First-principles data

1. Be3Mn4Si3O12S in P-43n: r2SCAN0 cell parameter a 8.252 Å [observed: a = 8.25 Å (helvine)]
2. Sr2ZnSn2OS6 in P-42_1m: r2SCANh cell parameter a 9.688 Å, unit-cell edge length c 6.365 Å [observed: a = 9.664, c = 6.33 Å (tetragonal)]
3. Lu5In3 in P6_3/mcm: rVV10 cell parameter a 8.899 Å, unit-cell edge length c 6.355 Å
4. Pb5Ge3O11 in P3: r2SCAN0 cell parameter a 10.254 Å, unit-cell edge length c 10.688 Å [observed: a = 10.19, c = 10.624 Å (diffraction)]
5. spinel CdIn2O4 in Fd-3m: RPBE cell parameter a 9.409 Å [observed: a = 9.115 Å (spinel)]
6. Cr2SiO4 in Fddd: BEEF-vdW cell parameter a 5.749 Å, unit-cell parameter b 9.936 Å, unit-cell edge length c 11.201 Å [observed: a = 5.7, b = 9.585, c = 11.165 Å (diffraction, on the paper's own axes)]
7. bcc Ba: BEEF-vdW cell parameter a 4.998 Å [observed: a = 5.01 Å (bcc, 298 K)]
8. perovskite RbCoF3: rVV10 cell parameter a 4.149 Å [observed: a = 4.116 Å (perovskite)]
9. Ag2PdO2 in Immm: MS2 cell parameter a 2.970 Å, unit-cell parameter b 4.560 Å, unit-cell edge length c 9.924 Å [observed: a = 3.008 Å (X-ray powder diffraction, on the paper's own axes)]
10. BiCu3O2(SeO3)2Cl in Pmmn: B3LYP cell parameter a 6.443 Å, unit-cell parameter b 9.772 Å, unit-cell edge length c 7.443 Å [observed: a = 6.354, b = 9.63, c = 7.22 Å (diffraction, on the paper's own axes)]
11. orthorhombic LaFeO3: r2SCAN+D3 cell parameter a 5.557 Å, unit-cell parameter b 7.829 Å, unit-cell edge length c 5.533 Å [observed: a = 3.92 Å (perovskite, on the paper's own axes)]
12. Tl in P6_3/mmc: revTPSS cell parameter a 3.463 Å, unit-cell edge length c 5.514 Å [observed: a = 3.457, c = 5.525 Å (hcp, 291 K, 99.995% pure)]
13. perovskite SmScO3: rVV10 cell parameter a 5.833 Å, unit-cell parameter b 8.033 Å, unit-cell edge length c 5.569 Å [observed: a = 5.758, b = 7.975, c = 5.531 Å (diffraction, on the paper's own axes)]
14. titanite-type CaSi2O5 in C2/c: revPBE cell parameter a 6.500 Å, unit-cell parameter b 8.509 Å, unit-cell edge length c 6.682 Å, unit cell parameter beta 113.81 ° [observed: a = 6.342 Å (single crystal, single-crystal X-ray diffraction at room pressure, on the paper's own axes)]
15. CsYZnSe3 in Cmcm: GGA-PBE cell parameter a 4.185 Å, unit-cell parameter b 16.277 Å, unit-cell edge length c 11.022 Å [observed: a = 4.141, b = 15.815, c = 10.928 Å (153 K, diffraction, on the paper's own axes)]
16. cotunnite-type PbBr2 in Pnma: rev-vdW-DF2 cell parameter a 8.020 Å, unit-cell parameter b 4.742 Å, unit-cell edge length c 9.652 Å [observed: a = 8.059, b = 4.732, c = 9.54 Å (diffraction, on the paper's own axes)]
17. Ir2S3 in Pbcn: r2SCANh cell parameter a 8.475 Å, unit-cell parameter b 6.010 Å, unit-cell edge length c 6.153 Å
18. TiMn2 Laves phase: BLYP cell parameter a 4.777 Å, unit-cell edge length c 7.909 Å [observed: a = 4.832, c = 7.93 Å (C14)]
19. Y2C electride in R-3m: vdW-DF3-opt2 cell parameter a 3.579 Å, unit-cell edge length c 18.187 Å [observed: a = 3.616, c = 17.965 Å]
20. alpha-quartz GeO2 in P3121: r2SCAN0 cell parameter a 4.992 Å, unit-cell edge length c 5.641 Å [observed: a = 4.972, c = 5.684 Å (trigonal, C8 type)]
21. TaCl5 in C2/m: r2SCAN+D3 cell parameter a 18.381 Å, unit-cell parameter b 17.816 Å, unit-cell edge length c 5.852 Å, unit cell parameter beta 90.56 °
22. orthorhombic PtSi: PBE+D3 cell parameter a 5.582 Å, unit-cell parameter b 3.591 Å, unit-cell edge length c 5.932 Å [observed: a = 5.61, b = 3.6, c = 5.95 Å (powder, X-ray diffraction, on the paper's own axes)]
23. SrAl2O4 in P21: HSEsol cell parameter a 5.130 Å, unit-cell parameter b 8.744 Å, unit-cell edge length c 8.381 Å, unit cell parameter beta 93.59 ° [observed: a = 8.447, b = 8.816, c = 5.163 Å (diffraction, on the paper's own axes)]
24. PbHfO3 in Pbam: BEEF-vdW cell parameter a 5.923 Å, unit-cell parameter b 11.840 Å, unit-cell edge length c 8.286 Å [observed: a = 5.84, b = 11.7, c = 8.19 Å (single crystal, 295 K, single-crystal X-ray diffraction, on the paper's own axes)]
25. γ-InSe in R3m: GGA-PBEsol cell parameter a 4.009 Å, unit-cell edge length c 25.294 Å [observed: a = 4 Å (rhombohedral, X-ray diffraction)]
26. HfAu3 in Pmmn: GGA-PBE cell parameter a 4.860 Å, unit-cell parameter b 6.107 Å, unit-cell edge length c 4.956 Å
27. ZnAl2O4 spinel in Fd-3m: revPBE+D3 cell parameter a 8.115 Å [observed: a = 8.091 Å (normal spinel, powder X-ray diffraction)]
28. monoclinic WO2: PBE+D3 cell parameter a 5.587 Å, unit-cell parameter b 4.920 Å, unit-cell edge length c 5.683 Å, unit cell parameter beta 120.76 ° [observed: a = 4.86, c = 2.77 Å (distorted rutile, rutile-type subcell of distorted structure, on the paper's own axes)]
29. Ag2In2GeSe6 in Cc: r2SCAN+D4 cell parameter a 12.794 Å, unit-cell parameter b 7.535 Å, unit-cell edge length c 12.740 Å, unit cell parameter beta 109.59 ° [observed: a = 12.692, b = 7.492, c = 12.644 Å (on the paper's own axes)]
30. beta-PbO2 in P4_2/mnm: BEEF-vdW cell parameter a 5.112 Å, unit-cell edge length c 3.467 Å [observed: a = 4.95, c = 3.38 Å (rutile)]
31. luberoite (Pt5Se4): HSE06 cell parameter a 6.581 Å, unit-cell parameter b 4.643 Å, unit-cell edge length c 11.150 Å, unit cell parameter beta 102.02 ° [observed: a = 6.577, b = 4.61, c = 11.122 Å (X-ray diffraction, on the paper's own axes)]
32. orthorhombic FeSi2: vdW-DF-cx cell parameter a 9.821 Å, unit-cell parameter b 7.729 Å, unit-cell edge length c 7.771 Å [observed: a = 9.879, b = 7.801, c = 7.837 Å (polycrystal, 295 K, powder X-ray diffraction, on the paper's own axes)]